Simulation summary

an optimally tuned hybrid with spin-orbit coupling predicts that ThOSe [P4/nmm, no. 129] (r2SCAN-optimized structure) has a theoretical energy gap of 1.69 eV. In the lab, ThOSe (P4/nmm) shows a band gap of 1.65 eV (single crystal, single-crystal optical absorption).

revPBE+D3 gives Co2VGa [Fm-3m, no. 225] a net spin moment of 0.50 μB per atom. As measured, Co2VGa (Fm-3m) has a saturation moment per atom of 0.48 μB.

r²SCAN predicts that β-Na2S2 has an atomic volume of 21.8 Å³ per atom. In experiments on Na2S2 (R-3m), the volume is 26.23 Å³/atom (diffraction).

rVV10 predicts that NaCl-type YbAs has a ΔHf of -1.14 eV atom⁻¹. Measurements on it find a formation enthalpy of -61.8 kcal/mol (NaCl structure).

MS2 gives omeiite (OsAs2) [Pnnm, no. 58] an atomic volume of 16.6 Å³ per atom. In experiments on OsAs2 (Pnnm), the volume is 16.66 Å³/atom (298 K, diffraction).

CAM-B3LYP predicts that CdCr2Se4 spinel (r2SCAN-optimized structure) has a theoretical energy gap of 3.81 eV. Experiment gives it a band gap of 1.3 eV (spinel, 298 K, approximate).

PBE0 predicts that rock-salt ThC has a lattice parameter a of 5.360 angstrom. In experiments on it, a = 5.34 Å (fcc).

GGA-PBEsol gives CsCu2I3 [Cmcm, no. 63] a ΔHf of -0.61 eV atom⁻¹.

HSEsol gives NiWO4 [P2/c, no. 13] a theoretical smallest direct gap of 4.01 eV. As measured, NiWO4 (P2/c) has a smallest direct gap of 3.0 eV (nanostructure, UV-Vis-NIR absorbance).

BLYP predicts that Tl4CdI6 [P4/mnc, no. 128] (remark: it relaxed far from the starting structure) has a ΔHf of -0.70 eV atom⁻¹.

LDA predicts that LiNbO3-type LiTaO3 has an atomic volume of 10.2 Å³ per atom. In experiments on LiTaO3 (R3c), the volume is 10.56 Å³/atom (diffraction).

r2SCAN0 predicts that Magnéli phase V4O7 has a theoretical energy gap of 3.25 eV. In experiments on it, the band gap is 0.15 eV.

r2SCAN+rVV10 gives NaCl-type KBr an incompressibility of 18 GPa. Experimentally, KBr (Fm-3m) has a bulk modulus of 14.8 GPa (NaCl structure, 298 K, adiabatic).

HSEsol gives Be3Al2Si6O18 [P6/mcc, no. 192] a theoretical smallest direct gap of 7.36 eV. In the lab, it shows a band gap of 8.9 eV (single crystal, 300 K, estimate from VUV reflection and luminescence excitation spectra).

GGA-PBE gives Heusler Ni2MnSn a spin moment at the Ni site of 0.25 μB and a spin moment at the Mn site of 3.55 μB.

r²SCAN predicts that FeTe2O5Br [P21/c, no. 14] has an atomic volume of 17.1 Å³ per atom. When FeTe2O5Br (P21/c) is measured, the volume is 16.67 Å³/atom (291 K, diffraction).

r2SCAN+rVV10 predicts that body-centered cubic V has a G (polycrystalline average) of 30.8 GPa, an E (polycrystalline average) of 87.8 GPa, a Poisson's ratio (polycrystalline average) of 0.426, a second-order elastic constant C11 of 286 GPa, a second-order elastic constant C12 of 154 GPa and a second-order elastic constant C13 of 154 GPa. In the lab, it shows a shear modulus of 47 GPa (300 K), a Young's modulus of 127 GPa, a Poisson's ratio of 0.363 (bcc), a C11 of 228 GPa (single crystal, 298 K, adiabatic) and a C12 of 119.08 GPa (cubic, single crystal, 150 K).

r2SCAN+D3 gives LaSbS2Br2 [P21/c] a ΔHf of -1.53 eV atom⁻¹.

r2SCANh gives C15 TaV2 [Fd-3m] a spin moment at the Ta site of 0.05 μB and a spin moment at the V site of 0.06 μB.

BLYP, Reuss's bound, as under hydrostatic pressure predicts that tetragonal CeVO4 [I41/amd, no. 141] has an incompressibility of 84 GPa. Measurements on it find a bulk modulus of 125 GPa (zircon, powder, 300 K, high-pressure synchrotron XRD).

rVV10 gives SrIn2As2 [P63/mmc, no. 194] a G (polycrystalline average) of 26.7 GPa, an E (polycrystalline average) of 66.2 GPa, a Poisson's ratio (polycrystalline average) of 0.242, a second-order elastic constant C11 of 80.6 GPa, a second-order elastic constant C12 of 23.2 GPa and a second-order elastic constant C13 of 24.6 GPa.

BLYP predicts that Cu2ZnSnSe4 [I-42m, no. 121] has a lattice parameter a of 5.895 angstrom and a lattice parameter c of 11.777 angstrom. Experimentally, it has a = 5.688, c = 11.401 Å (powder XRD).

RPBE gives inverse Heusler Fe2CoGa an atomic volume of 12.2 Å³ per atom. When Fe2CoGa (Fm-3m) is measured, the volume is 11.99 Å³/atom (diffraction).

r2SCAN-L predicts that B1 SrSe has an atomic volume of 30.6 Å³ per atom. In experiments on SrSe (Fm-3m), the volume is 30.23 Å³/atom (diffraction).

vdW-DF2 gives CeOs4P12 [Im-3] a ΔHf of -0.48 eV atom⁻¹.

CAM-B3LYP gives K3NaSn3Se8 [P4/nbm, no. 125] (structure relaxed with r2SCAN+rVV10) a theoretical smallest direct gap of 4.98 eV.

r2SCAN+rVV10 predicts that ZrW2O8 [P213] has a G (polycrystalline average) of 31.2 GPa, an E (polycrystalline average) of 84.7 GPa, a Poisson's ratio (polycrystalline average) of 0.360, a second-order elastic constant C11 of 156 GPa, a second-order elastic constant C12 of 73.0 GPa and a second-order elastic constant C13 of 73.0 GPa. As measured, it has a C11 of 128.4 GPa (alpha, cubic, 300 K, resonant ultrasound) and a C12 of 75.5 GPa (0 K, resonant ultrasound).

BLYP gives A15 Nb3Ge [Pm-3n] an atomic volume of 18.0 Å³ per atom. Experimentally, Nb3Ge (Pm-3n) has a volume of 17.25 Å³/atom (diffraction).

r2SCAN+DMFT at 600 K, paramagnetic gives ilmenite-type NiTiO3 (after r2SCAN+U structural relaxation) a theoretical energy gap of 3.50 eV.

B3LYP gives CsCdInTe3 [C2/c, no. 15] a ΔHf of -0.85 eV atom⁻¹.

RPBE predicts that coulsonite (FeV2O4) has a second-order elastic constant C33 of 205 GPa, a second-order elastic constant C44 of 48.6 GPa and a second-order elastic constant C66 of 48.6 GPa.

AM05 gives HoPO4 [I41/amd] a lattice parameter a of 6.877 angstrom and a lattice parameter c of 5.974 angstrom. Measurements on it find a = 6.901, c = 6.031 Å (zircon).